DFT results

Calculations on AuCu [Pm-3m] with HSE yield a formation energy of -0.07 eV/atom. Experimentally, AuCu (P4/mmm) has a formation enthalpy of -17.99 kJ/mol (320 K, liquid tin solution calorimetry).